{"compound": "Cd6 S3 Se2 Te1", "space_group": "P1, #1", "method": "HSE", "calculated band gap [eV]": 1.6}
{"compound": "indium phosphide", "method": "PET-MAD-S 1.6 (machine-learned potential)", "volume [Å³/atom]": 26, "measured": "volume = 25.27 Å³/atom (diffraction)"}
{"compound": "GaAl2N3", "space_group": "I-4m2", "method": "HSE", "calculated smallest direct gap [eV]": 4.585, "measured": "GaAl2N3 (alloy, P63mc): band gap = 4.87 eV (film, optical transmittance and reflectance)"}
{"compound": "Pt2CuGe", "space_group": "Cmmm", "method": "HSE", "remark": "doubtful: it includes the strain energy of another functional's geometry", "energy of formation [eV/atom]": -0.3}
{"compound": "CdIn2SnO6", "space_group": "R3", "method": "GGA-PBEsol", "energy of formation [eV/atom]": -1.6}
{"compound": "Lu1 Rb1 Te2", "space_group": "P63/mmc, #194", "method": "GGA-PBEsol", "static permittivity": 13}
{"compound": "C6 Si5 Ti1", "space_group": "P3m1, #156", "method": "PET-MAD-S 1.6 (machine-learned potential)", "remark": "without LO-TO splitting", "top optical phonon [cm-1]": 904}
{"compound": "Ca1 Cu2 Se2", "space_group": "C2/m, #12", "method": "PET-MAD-S 1.6 (machine-learned potential)", "volume [Å³/atom]": 20}
{"compound": "Al5 As2 N1 P2", "space_group": "R3m, #160", "method": "HSEsol", "volume [Å³/atom]": 19}
{"compound": "C1 O1 Ti2", "space_group": "R3m, #160", "method": "GGA-PBEsol", "elastic constant C13 [GPa]": 113.8, "elastic constant C33 [GPa]": 533.9, "elastic constant C44 [GPa]": 115.1, "Drude plasma energy (mean over directions) [eV]": 2.258, "Drude plasma energy (in the basal plane) [eV]": 2.451, "Drude plasma energy (along c) [eV]": 1.812}
{"compound": "As2 Lu1 Mg2", "space_group": "P-3m1, #164", "method": "GGA-PBEsol", "elastic constant C33 [GPa]": 111.7, "elastic constant C44 [GPa]": 53.78, "Poisson's ratio (Hill average)": 0.283, "longitudinal speed of sound in a polycrystal [km/s]": 4.461, "transverse speed of sound in a polycrystal [km/s]": 2.453, "elastic Debye temperature [K]": 294.0}
{"compound": "Ge2 Nb1 O8 Sc1", "space_group": "I-4m2, #119", "system": "on the lattice of YGe2NbO8", "method": "r²SCAN", "calculated band gap [eV]": 3.3}
{"compound": "Ga5 In1 P6", "space_group": "P3m1, #156", "method": "GFN1-xTB (tight binding)", "bulk modulus [GPa]": 71}
{"compound": "Ag5 Ba2 La1 S1 Se5", "space_group": "Cm, #8", "system": "+0.5% biaxial strain in the (010) plane", "method": "GGA-PBEsol", "lowest optical phonon at the zone centre (negative if imaginary) [cm⁻¹]": 34.69}
{"compound": "CdCu", "space_group": "P-6m2", "system": "on the lattice of AuCu", "method": "sX-LDA", "density of states within about 0.2 eV of the Fermi level [states/eV per atom]": 0.263, "mean Fermi velocity [10⁵ m/s]": 13.86}
{"compound": "Fe1 Ta5", "space_group": "Cmmm, #65", "method": "MACE-MPA-0 (machine-learned potential)", "lowest optical phonon at the zone centre (negative if imaginary) [cm⁻¹]": 87.90}
{"compound": "Mg6 Ni1 Pd4 Pt1", "space_group": "I4/mmm, #139", "system": "+1.6% uniaxial strain along [001], other dimensions held", "method": "rMS-RPBEl", "density of states within about 0.4 eV of the Fermi level [states/eV per atom]": 0.295}
{"compound": "hafnium disilicide", "space_group": "P6222, #180", "system": "on the lattice of VSi2", "method": "GGA-PBEsol", "lowest optical phonon at the zone centre (negative if imaginary) [cm⁻¹]": 103.2}
{"compound": "B4 Sc1 V1", "space_group": "P6/mmm, #191", "method": "GGA-PBEsol", "energy of formation [eV/atom]": -0.9}
{"compound": "C3 Ge1 Hf2", "space_group": "P3m1, #156", "method": "GGA-PBEsol", "elastic Debye temperature [K]": 327.9}
{"compound": "Al5 In1 Sb6", "space_group": "C222, #21", "method": "GGA-PBEsol", "bulk modulus [GPa]": 52}
{"compound": "Au1 Pt2", "space_group": "Fd-3m, #227", "method": "r²SCAN", "density [g/cm³]": 19.07, "mean distance to the nearest neighbour [Å]": 2.775, "lattice constant a [Å]": 7.422, "mean distance from the Pt site to its 6 nearest neighbours [Å]": 2.624}
{"compound": "CsNdS2", "space_group": "P63/mmc", "system": "at 1 GPa", "method": "GGA-PBEsol", "remark": "doubtful", "calculated band gap [eV]": 0.0}
{"compound": "B1 lead selenide", "system": "-1.2% biaxial strain in the (110) plane", "method": "r²SCAN", "lowest optical phonon at the zone centre (negative if imaginary) [cm⁻¹]": 25.55}
{"compound": "Ge1 Mn1 Rh1 Ti1", "space_group": "F-43m, #216", "method": "PET-OMat-S (machine-learned potential)", "volume [Å³/atom]": 13}
{"compound": "O3 Re1 Zn1", "space_group": "R-3, #148", "method": "SevenNet-0 (machine-learned potential)", "remark": "doubtful: it relaxed to a cell whose proportions differ from the given one's by over 8%; without LO-TO splitting", "top optical phonon [cm-1]": 635}
{"compound": "Ca1 Co1 H6 Li1", "space_group": "F-43m, #216", "system": "+1% biaxial strain in the (110) plane", "method": "r²SCAN", "remark": "without LO-TO splitting", "top optical phonon [cm-1]": 1900}
{"compound": "Cs2RbNbSe3Te", "space_group": "Cm", "method": "vdW-DF3-opt2", "energy of formation [eV/atom]": -1.1}
{"compound": "Ag1 Cs1 F2", "space_group": "R-3m, #166", "method": "GGA-PBEsol", "elastic constant C33 [GPa]": 40.28, "elastic constant C44 [GPa]": 1.64, "Poisson's ratio (Hill average)": 0.421, "longitudinal speed of sound in a polycrystal [km/s]": 2.161, "transverse speed of sound in a polycrystal [km/s]": 0.798, "elastic Debye temperature [K]": 87.44}
{"compound": "Mg1 Se2 Zn1", "space_group": "P-4m2, #115", "system": "+2.25% shear strain between [100] and [001]", "method": "QSGW", "calculated smallest direct gap [eV]": 3.707}
{"compound": "V2Ru3Zn", "space_group": "P4/mmm", "system": "-0.8% uniaxial strain along [001]", "method": "GGA-PBEsol", "remark": "without LO-TO splitting", "top optical phonon [cm-1]": 285}
{"compound": "Ag2 Ba1 S2", "space_group": "I41/amd, #141", "method": "GGA-PBEsol", "bulk modulus [GPa]": 39}